[HSE06+D3(BJ)] HfSnS₂Te₂ [P3̄m1, #164], -2% isotropic strain within the (0001) plane: theoretical bandgap = 0.00 eV
[HSE06+D3] triclinic tetrathiafulvalene (C₆H₄S₄), pressure: 1.5 GPa: theoretical bandgap = 2.53 eV
[r2SCAN] Ru3B2 [Imma]: theoretical bandgap = 0.00 eV
[HSE06] LuAuSi [P6̄m2, #187], +2.25% strain along [0001], no Poisson relaxation: theoretical bandgap = 0.00 eV
[PBEsol] pyrochlore calcium pyrotantalate, -2% isotropic strain within the (001) plane: theoretical bandgap = 2.30 eV
[DD-RSH-CAM] RbPbBr₃ (rubidium tribromoplumbate) [R3̄c, #167]: theoretical bandgap = 3.64 eV
[LDA (VWN)] HfTa₄C₃N [Cm, #8], -0.5% strain applied along the [100] axis: theoretical bandgap = 0.00 eV
[HSE06] Cu2SiTe3 [Cc]: theoretical bandgap = 1.03 eV
[HSE06] Pb₄SnSe₅ [R3̄m, #166], pressure: 1.5 GPa: theoretical bandgap = 0.40 eV
[HSE06] Ti2ZrSe2Te4 [P3m1], -1.6% biaxial strain in the (0001) plane: theoretical bandgap = 0.00 eV
[r2SCAN] TiZr₅C₆ [C2/m, #12]: theoretical bandgap = 0.00 eV
[B3LYP] YAuOS [Cmme, #67]: theoretical bandgap = 1.68 eV
[vdW-DF3-opt2] tetradymite-type Sb₂SeTe₂, sheared by +3.6% between the [11̄00] and [0001] axes: theoretical bandgap = 0.00 eV [observed: unstrained Sb2SeTe2 (R-3m): band gap = 0.34 eV (296 K, optical transmission)]
[HSE06] Ti₂Fe₃Al [P4/mmm, #123], +3% strain along [001], no Poisson relaxation: theoretical bandgap = 0.00 eV
[DD-r²SCANH] LiBa₄Ta₃O₁₂ [Im3̄m, #229]: theoretical bandgap = 5.13 eV
[HSE06] Ta6FeP2 [P-62m], +2.25% shear strain between [1-100] and [11-20]: theoretical bandgap = 0.00 eV
[r2SCAN] IrCu₃ [C2/m, #12]: theoretical bandgap = 0.00 eV
[PBEsol+DMFT] Co₄Ni₃Ag [P2/m, #10]: theoretical bandgap = 0.00 eV
[HSE06] SrCaNi₄F₁₂ [C2/m, #12]: theoretical bandgap = 6.34 eV
[DD-r²SCANH] C₈H₁₂O₄ [P1̄, #2], pressure: 8 GPa: theoretical bandgap = 6.57 eV
[HSE06] SiO2 [P6222]: theoretical bandgap = 7.42 eV [observed: SiO2 (phase not stated): band gap = 9.0 eV (indirect)]
[LDA] TaIr₂ [Fd3̄m, #227]: theoretical bandgap = 0.00 eV
[HSE06] Ge₃Si₃N₈ [R3, #146]: theoretical bandgap = 4.81 eV
[HSE06] Cd₃PbS₂Te₂ [Pm, #6], with the lattice vectors of Cd₃HgS₂Te₂: theoretical bandgap = 0.69 eV
[HSE06] cassiterite (tin(IV) oxide) (remark: doubtful: two programs disagree under PBEsol): theoretical bandgap = 2.90 eV [observed: band gap = 3.6 eV (tetragonal)]
[HISS] Ag₃NbSe₂Te₂ [Fmm2, #42], with the lattice vectors of K₃NbSe₂Te₂: theoretical bandgap = 2.22 eV
[LDA] Ba6NiCu [P-31c]: theoretical bandgap = 0.00 eV
[HSE06] Zn₂CdSe₃ [Cmc2₁, #36]: theoretical bandgap = 2.04 eV
[HSE06] RbErS2 [P63/mmc]: theoretical bandgap = 3.22 eV
[TPSS] B2 caesium bromide, -1.6% isotropic strain within the (110) plane: theoretical bandgap = 4.66 eV [observed: unstrained CsBr (Pm-3m): band gap = 7.3 eV]
[HSE06] Sn₃Br₈ [P2₁/c, #14]: theoretical bandgap = 1.86 eV
[HSE06] YSc₂Al₂N₅ [C2/m, #12], -0.5% isotropic strain within the (001) plane: theoretical bandgap = 1.84 eV